- ZnAlPS in Cc: r2SCAN enthalpy of formation -0.85 eV per atom
- Ca2HfGeO6 in P21/c: r2SCAN enthalpy of formation -3.08 eV per atom
- Na3AuGa4Si8O24 in P2: r2SCAN G 69 GPa, modulus of elasticity in tension 177 GPa
- AgAlS2 in Pmc21: r²SCAN+rVV10 mean atomic volume 21.0 Å³/atom [measured: AgAlS2 (P3m1): volume = 18.14 Å³/atom (diffraction)]
- Zr9In3N10 in P-3m1: r2SCAN average surface energy of the equilibrium crystal shape 0.66 J/m2, proportion of the equilibrium particle surface occupied by the dominant facet type 74 %, flatness of the crystal's equilibrium form 5.33, particle elongation (Gibbs–Wulff construction) 1, Wulff shape sphericity Ψ 0.58, ΔE_f (5 nm particle) -1.482 eV per atom
- Ni5BiS4 in P4/mmm: r²SCAN+rVV10 largest local moment 0.44 Bohr magnetons, magnetisation μ_0M 0.00 T, modulus of the electron spin polarization P(E_F) 0.00 %, energy of the lowest non-ferromagnetic order relative to the ferromagnetic state -23 meV per magnetic atom
- (210) Sn2SiSe4 surface in Pnma: r2SCAN surface energy per unit area 0.13 J/m2
- Sr2CaO3 in Fddd: r²SCAN+rVV10 enthalpy of formation -3.10 eV per atom
- (100) Hg4SeS3 surface in Pmn21: r²SCAN+rVV10 surface energy per unit area 0.28 J/m2
- In3Sc8Ca3S16 in C2/m: r²SCAN+rVV10 enthalpy of formation -1.96 eV per atom
- Ga3Zn5MgSb3N12 in Pc: r²SCAN+rVV10 net spin moment 0.00 μ_B/atom
- antimony sulfobromide (SbSBr) in Pnma, (101)-oriented surface: r²SCAN+rVV10 surface energy per unit area 0.20 J/m2